According to r²SCAN, D022 tantalum trialuminide has a cell volume per atom of 15.6 Å³ per atom. In experiments on TaAl3 (I4/mmm), the volume is 15.75 Å³/atom (293 K, diffraction). At the r²SCAN level, Lu<sub>2</sub>Sc<sub>2</sub>SiBiTe<sub>2</sub> (space group C2/m, monoclinic) shows a cell volume per atom of 26.0 Å³ per atom.